{"compound": "L10 FeNi", "method": "SevenNet-0 (machine-learned potential)", "average volume per atom [Å^3/atom]": 11.3, "experiment": "volume 11.49 Å³/atom (diffraction)"}
{"compound": "CsBaIrH6", "space_group": "F-43m", "method": "PBEsol", "average volume per atom [Å^3/atom]": 15.7}
{"compound": "Fe4Co3", "space_group": "R-3m", "method": "r2SCAN", "average volume per atom [Å^3/atom]": 11.4}
{"compound": "SrRu2Ge2", "space_group": "I4/mmm", "method": "LDA", "average volume per atom [Å^3/atom]": 18.4}
{"compound": "NbPd6Sb", "space_group": "P4/mmm", "method": "PET-MAD-S 1.6 (machine-learned potential)", "average volume per atom [Å^3/atom]": 15.9}
{"compound": "Ti6Ta2Mo", "space_group": "P-3", "method": "r2SCAN", "average volume per atom [Å^3/atom]": 17.1}
{"compound": "ordered Mg0.5Zn0.5O", "space_group": "Pmma", "method": "MACE-MPA-0 (machine-learned potential)", "average volume per atom [Å^3/atom]": 9.9}
{"compound": "Ca4SiGeO8", "space_group": "Cmmm", "method": "PBEsol", "average volume per atom [Å^3/atom]": 11.1}
{"compound": "silicon monoselenide", "space_group": "Cmc2_1", "method": "r²SCAN+D4", "average volume per atom [Å^3/atom]": 24.5}
{"compound": "Sc2TeSeCl2", "space_group": "C2/c", "method": "HSE06+D3", "average volume per atom [Å^3/atom]": 27.2}
{"compound": "RbLiCdS2", "space_group": "F222", "method": "HSE06", "average volume per atom [Å^3/atom]": 24.7}
{"compound": "Ga4SnSb2Te", "space_group": "Fmm2", "method": "PBE0", "average volume per atom [Å^3/atom]": 29.3}
{"compound": "BaCa2MgSn2O8", "space_group": "P-3", "method": "rigid-ion Morse (force field)", "average volume per atom [Å^3/atom]": 14.8}
{"compound": "CaZnAs", "space_group": "C2/m", "method": "r2SCAN", "average volume per atom [Å^3/atom]": 22.7}
{"compound": "ordered Ba0.125Ca0.875Pb2", "space_group": "Pm", "method": "HISS", "average volume per atom [Å^3/atom]": 32.1}
{"compound": "Pt2CoNiGa2", "space_group": "P-1", "method": "r2SCAN", "average volume per atom [Å^3/atom]": 13.4}